Simulation summary

MgO (space group Fm-3m), at 4.5 GPa by HSE06@PBE => computed lowest direct bandgap 6.759 eV [measured: MgO (Fm-3m) at ambient pressure: band gap = 7.8 eV (direct)]
ordered AlAs0.5Sb0.5 (space group #115) by GW (G0W0@PBEsol) => computed lowest direct bandgap 1.246 eV
HfSiC2 (space group P3m1), +0.8% biaxial strain in the (0001) plane by HSE06@PBE => computed lowest direct bandgap 2.293 eV
yttrium scandium gallium nitride YScGaN3 (space group #156), (0001) biaxial strain, ε = -0.75% by rVV10 => computed lowest direct bandgap 1.768 eV
AlB2N3 (space group #119), +1.6% biaxial strain in (001), no Poisson relaxation by revPBE => computed lowest direct bandgap 3.522 eV
B1 CaSe, +1.5% strain applied along the [001] axis by PBEsol => computed lowest direct bandgap 2.823 eV [measured: unstrained CaSe (NaCl type, Fm-3m): smallest direct gap = 4.9 eV (single crystal, 2 K, direct gap at X point)]
B2NP (space group #156), (0001) biaxial strain, ε = +1.5% by PBE => computed lowest direct bandgap 0.830 eV
aluminum antimonide AlSb, P = 2 GPa by PBE0 => computed lowest direct bandgap 3.393 eV [measured: AlSb (zincblende, F-43m) at ambient pressure: smallest direct gap = 2.39 eV (0 K)]
cuprite (Cu2O) by HSE03 => computed lowest direct bandgap 1.829 eV [measured: band gap = 2.0 eV (cuprite)]
c-BN, -1% strain applied along the [110] axis by GW (G0W0@PBE) => computed lowest direct bandgap 10.89 eV [measured: BN (hexagonal (h-BN), P63/mmc): smallest direct gap = 6.45 eV (film, doped, 300 K, photocurrent excitation spectroscopy)]
rock-salt PbSe (space group Fm-3m), -1.5% biaxial strain in the (111) plane, other dimensions held by PBE0 => computed lowest direct bandgap 1.222 eV [measured: unstrained PbSe (rocksalt, Fm-3m): smallest direct gap = 0.29 eV (300 K, direct)]
calcite-type BGaO3 by PBE0@PBE => computed lowest direct bandgap 6.819 eV
antifluorite Be2C by PBEsol => computed lowest direct bandgap 4.132 eV
cadmium selenide CdSe (space group #194) by r2SCAN => computed lowest direct bandgap 0.547 eV [measured: CdSe (α, P63mc): band gap = 1.74 eV (298 K)]
stishovite (SiO2) (space group P42/mnm), -1% uniaxial strain along [100] by TASK => computed lowest direct bandgap 7.975 eV [measured: unstrained SiO2 (P42/mnm): optical gap = 8.75 eV (single crystal, 290 K, optical absorption threshold)]
magnesium antimonide Mg3Sb2 (space group #164) by PBE0@PBE => computed lowest direct bandgap 2.374 eV
rocksalt OSr (space group #225), P = 9 GPa by GW (G0W0@PBE) => computed lowest direct bandgap 4.886 eV [measured: OSr (NaCl type, Fm-3m) at ambient pressure: smallest direct gap = 5.79 eV (single crystal, 2 K, direct gap at X point)]
wurtzite BP by SCAN => computed lowest direct bandgap 3.063 eV [measured: BP (F-43m): smallest direct gap = 4.25 eV (film, photo- and electroreflectance)]
potassium tin fluoride K2SnF6 (space group #225) by PBEsol => computed lowest direct bandgap 5.448 eV
lithium magnesium phosphide LiMgP (space group #216), using the LiMgAs cell parameters by HSE06 => computed lowest direct bandgap 2.796 eV
ordered In0.5Al0.5P (space group #156) by B3LYP => computed lowest direct bandgap 2.864 eV [measured: In0.5Al0.5P (alloy, F-43m): smallest direct gap = 2.69 eV (film, 5 K)]
potassium chloride KCl by PBE => computed lowest direct bandgap 5.082 eV [measured: band gap = 8.1 eV (threshold of recombination-luminescence excitation)]
lithium zirconium nitride Li2ZrN2 (space group #164) by LDA => computed lowest direct bandgap 2.346 eV
cubic Rb2Se, +2.4% biaxial strain in (001), no Poisson relaxation by HSE06@PBE => computed lowest direct bandgap 2.795 eV